Calculated properties

[PBEsol] Li₂BeSnSe₄ (I4̄, tetragonal): directionally averaged hole effective mass (harmonic mean) = 0.498 m_e
[r2SCAN] Pb₃SnSeTe₂S (Pmm2, orthorhombic), biaxial ε_∥ = +1.6%, (001) plane: computed bandgap energy = 0.33 eV
[PBEsol] Ti9In2GaN3 (P-3m1): optical reflectivity at a wavelength of 589 nm = 55.21 %, n(589 nm) = 4.650, optical constant k at λ = 589 nm = 3.100, n(193 nm) = 1.181, optical constant k at λ = 193 nm = 2.373
[OFR2] Al₃In₃P₂Bi₃Sb (Pmm2, orthorhombic): computed bandgap energy = 0.00 eV
[r2SCAN] MnGa₂SbO₈ (Cmmm, orthorhombic), pressurized to 10 GPa: magnetic moment per atom = 0.17 Bohr magnetons per atom
[PBEsol] GaCoF₆ (R3̄, rhombohedral): atomic volume = 11.9 A^3/atom
[MACE-MPA-0 (machine-learned potential)] Ta2Nb2VC5 (R3m): enthalpy of formation = -0.54 eV/atom
[SevenNet-l3i5 (machine-learned potential)] NiRhTe (F4̄3m, cubic) (remark: without LO-TO splitting): maximum zone-center phonon frequency (no LO-TO splitting) = 194 cm^-1
[rVV10] Zr₅Sb₄ (P6₃/mcm, hexagonal): electronic DOS in a window of about ±0.4 eV centered on the Fermi energy = 0.607 states/eV per atom
[MS-PBEl] CaFeSn (P4/nmm, tetragonal): magnetic moment per atom = 0.87 Bohr magnetons per atom
[HSE06] hexagonal dilithium peroxide, relaxed from P63/mmc: computed bandgap energy = 4.37 eV [experiment: optical gap = 3.0 eV (powder, 295 K, UV/Vis diffuse reflectance)]
[r2SCAN] cobalt metagermanate (CoGeO₃) (R32, rhombohedral): polycrystalline shear modulus in the Voigt-Reuss-Hill approximation = 82.25 GPa, Hill Young's modulus E_H = 218.9 GPa, stiffness matrix element C11 = 342.6 GPa, stiffness matrix element C12 = 191.1 GPa, stiffness matrix element C13 = 129.5 GPa, stiffness matrix element C33 = 357.1 GPa
[HSE06] MgNi4Sb2 (R-3m) (remark: doubtful: it relaxed to a cell whose proportions differ from the given one's by over 8%): atomic volume = 15.6 A^3/atom
[rev-vdW-DF2] Ta₂NbSbO₁₀ (Pm, monoclinic) (remark: doubtful): effective mass of electrons = 1.15 m_e
[AM05] Zn2HgS2Te (I-4m2), at 6 GPa: computed E_g^dir = 0.775 eV
[LDA] indium monobromide (InBr) (Cmcm, orthorhombic), (010) in-plane biaxial strain of -4.5%, no out-of-plane cell relaxation (remark: doubtful: the gap is so narrow that the bands may be crossed or inverted): computed bandgap energy = 0.13 eV [experiment: unstrained InBr (Cmcm): band gap = 2.13 eV (single crystal, 2 K, wavelength-modulated absorption)]
[r2SCAN] Ti2Co4IrPt (P4/mmm): electronic DOS in a window of about ±0.2 eV centered on the Fermi energy = 0.854 states/eV per atom
[PBEsol] CoAuSn₆ (R3̄, rhombohedral): lowest optical phonon frequency at Γ (imaginary shown as negative) = 30.88 cm^-1
[PBEsol] Ba₂LiAg₃Al₄ (P4̄m2, tetragonal): atomic volume = 22.9 A^3/atom
[HSE06] MgGa₂HfO₆ (R3, rhombohedral), under uniaxial strain of +1.5% in the [0001] direction: computed bandgap energy = 5.32 eV
[r2SCAN] In₂AlBN₄ (Pm, monoclinic): directionally averaged hole effective mass (harmonic mean) = 0.401 m_e
[r2SCAN] magnesium fluorozirconate (MgZrF₆) (P4/mmm, tetragonal), P4/mmm-type order, 67% pairs of dissimilar atoms: ΔE relative to the Fm3̄m configuration = 87.65 meV/atom
[PBEsol] BaCaMnO₄ (I4mm, tetragonal): magnetic moment per atom = 0.00 Bohr magnetons per atom
[PBEsol] CoIn₂TiO₆ (R3, rhombohedral), biaxial ε_∥ = +0.75%, (0001) plane: atomic volume = 11.4 A^3/atom
[r2SCAN] hexagonal nickel sulphide, biaxial ε_∥ = -0.75%, (0001) plane: strain component in the direction normal to (0001) = 0.740 %
[r2SCAN] Ge2Te5 (C2/m), +3.6% shear strain between [100] and [010]: energy difference ΔE with respect to the unstrained lattice = 1.800 meV/atom, stress in shear = 0.472 GPa
[DD-PBE0] Mg₃Al₂SiO₈ (Cm, monoclinic): computed bandgap energy = 6.68 eV
[PBEsol] Ti3Ru4Ir2Al3 (P-3m1), on the lattice of Ti3Ru4Ni2Al3: mean nearest-neighbor separation = 2.552 angstrom, mean Ir-site bond distance (CN = 8) = 2.602 angstrom
[r2SCANh] HfV₂WO₁₀ (P4, tetragonal) (remark: doubtful: the cell's symmetry or starting geometry may have kept it from a lower structure): computed bandgap energy = 2.07 eV
[OFR2] TaPt (Pm-3m): enthalpy of formation = -0.29 eV/atom
[TM] Pt₅Au₃ (R3̄m, rhombohedral): enthalpy of formation = 0.04 eV/atom
[PBEsol+DMFT] VSnS2Se2 (C2/m): largest screened d-shell local moment in the paramagnetic phase = 0.945 μB, highest instantaneous on-site magnetic moment of the d electrons = 1.959 μB, quasiparticle mass enhancement = 1.784